DFT results

When NbRh₄Al₅ in P4/mmm is calculated with MACE-MPA-0 (machine-learned potential), the average volume per atom is 14.1 Å³ per atom.
When K₂CdO₂ in I4/mmm is calculated with DFT-PBEsol, the average volume per atom is 21.1 Å³ per atom. As measured, K2CdO2 (Pbcn) has a volume of 19.20 Å³/atom (diffraction).
When MgSc₂Se₂Te₂ in P1 (on the lattice of MgGa2Se2Te2) is calculated with DFT (LDA), the calculated band gap is 1.25 eV.
When L12 Ni₃Sn (+3% biaxial strain in the (001) plane) is calculated with revTPSS, the density of electronic states g(E) within roughly 0.2 eV on either side of the Fermi level is 0.633 states/eV per atom, the Fermi velocity averaged over the Fermi surface is 1.660 10⁵ m/s, the ΔE vs. the undeformed cell is 16.44 meV/atom and the average of the two in-plane principal stresses (tension taken as positive) is 6.750 GPa.
When CaRuCu₂ in R3m is calculated with PET-OMat-S (machine-learned potential), the average volume per atom is 18.9 Å³ per atom.
We ran DFT-PBEsol on InGaAlSb₃ in Cc and found that its formation energy is -0.10 eV per atom.
When Mg₄CoPt₃Sb₄ in P-43m is calculated with DFT-HSE06, the formation energy is -0.64 eV per atom.
When InAl2P2As in P3m1 is calculated with GFN1-xTB (tight binding), the wavenumber of the lowest-lying optical phonon at the Brillouin zone centre (negative if imaginary) is 34.06 cm-1.
We ran vdW-DF3-opt1 on Sr₂AuAs in Fm-3m and found that its average volume per atom is 26.6 Å³ per atom.
We ran DFT-r2SCAN on BaSr₃Mg₂Sb₄ in Cm and found that its mean radius of the first coordination shell around the antimony site is 3.165 Å.
We ran DFT-r2SCAN on BaCaY4O8 in F-43m and found that its harmonic average of the effective mass of holes over crystal directions is 1.810 m_e, its maximum zone-centre vibrational frequency of the computational cell is 580.5 cm-1 and its enthalpy of mixing ΔH_mix from the Fd-3m end members BaY₂O₄ and CaY₂O₄ is 10.83 meV/atom.
We ran DFT-r2SCAN on ZrNi₂Si₂ in I4/mmm (+1.5% uniaxial strain along [001], other dimensions held) and found that its product of resistivity and electron mean free path along the c direction is 7.194 10⁻¹⁶ Ω m².
We ran TASK on NaLiAgSb in F-43m and found that its electron effective mass m* is 0.11 m_e.
When Ba₂Sc₂P₂O in I4/mmm is calculated with DFT (LDA) (remark: doubtful: it includes the strain energy of another functional's geometry), the formation energy is -1.85 eV per atom.
We ran DFT-PBEsol on NaLiTeO₄ in I-4 and found that its calculated band gap is 2.81 eV.
We ran DFT-r2SCAN on K₃RbAu₂P₂ in Pm and found that its average volume per atom is 28.9 Å³ per atom.
We ran DFT (LDA) on LiNaMoO₄ in I-4 and found that its formation energy is -2.32 eV per atom.
We ran DFT-r2SCAN on PbSiGe₂ in Pmm2 (on the lattice of SnSiGe2) and found that its average distance from each atom to its closest neighbor is 2.481 Å and its mean distance between the lead site and the 4 closest atoms is 2.621 Å.
We ran r²SCAN+rVV10+SOC on LaScNi₄In₂ in P-6m2 and found that its average volume per atom is 17.4 Å³ per atom.
We ran HSE12 on SrAl₂Te₄ in Cccm and found that its calculated band gap is 2.49 eV.
When Co₂Ir₂Sb₄TeSe₃ in P1 is calculated with SOGGA (remark: doubtful), the harmonic average of the effective mass of holes over crystal directions is 0.313 m_e.
When BS in Fmm2 is calculated with rVV10 (remark: without LO-TO splitting), the maximum zone-center phonon frequency (no LO-TO splitting) is 982 cm-1. Experimentally, BS (rhombohedral, gamma-GaS type, R-3m) has a highest zone-centre phonon of 1047 cm⁻¹ (powder, 300 K, Raman spectroscopy).
We ran DFT-HSE06 on CaAg₂SeTe in P3m1 and found that its calculated density is 6.014 g/cm³, its average distance from each atom to its closest neighbor is 2.838 Å, its unit-cell parameter a is 4.487 Å, its unit-cell edge length c is 7.323 Å and its mean distance between the calcium site and the 12 closest atoms is 3.465 Å.
We ran DFT-r2SCAN on Ba2Zn2SiPb in P-6m2 (remark: without LO-TO splitting) and found that its maximum zone-center phonon frequency (no LO-TO splitting) is 214 cm-1.
When Gd₂Si₂O₇ in C2/m (-0.75% biaxial strain in the (100) plane) is calculated with MACE-MPA-0 (machine-learned potential), the ΔE vs. the undeformed cell is 0.897 meV/atom and the average of the two in-plane principal stresses (tension taken as positive) is -1.386 GPa.
When cubic BAs in F-43m (+5.4% shear strain between [110] and [001]) is calculated with BEEF-vdW, the ΔE vs. the undeformed cell is 18.36 meV/atom and the τ_shear is 7.740 GPa.
We ran PET-OMat-S (machine-learned potential) on Pt₂B in P6₃/mmc (+2.25% shear strain between [0001] and [11-20]) and found that its ΔE vs. the undeformed cell is 0.313 meV/atom and its τ_shear is 0.330 GPa.
When SrSe₂ in C2/c is calculated with DFT-r2SCAN (remark: without LO-TO splitting), the maximum zone-center phonon frequency (no LO-TO splitting) is 236 cm-1.
When Hf₂GePtS₈ in C2/m (on the lattice of Hf2SnPtS8) is calculated with DFT-HSE06, the average distance from each atom to its closest neighbor is 2.452 Å and the mean distance between the germanium site and the 6 closest atoms is 2.466 Å.
We ran PBE0+SOC on Y2AlN3 in Immm and found that its maximum zone-centre vibrational frequency of the computational cell is 651.8 cm-1.
We ran DFT-PBEsol on Ti6ZnSi in P-6m2 (remark: without LO-TO splitting) and found that its maximum zone-center phonon frequency (no LO-TO splitting) is 305 cm-1.
When CoMo3 in Immm is calculated with DFT-PBEsol, the density of electronic states g(E) within roughly 0.2 eV on either side of the Fermi level is 1.075 states/eV per atom, the Fermi velocity averaged over the Fermi surface is 3.429 10⁵ m/s, the spin polarization near the Fermi level is -24.12 %, the Voigt–Reuss–Hill shear modulus is 89.96 GPa, the VRH-averaged elastic modulus E is 241.5 GPa and the largest on-site spin moment is 1.078 μ_B.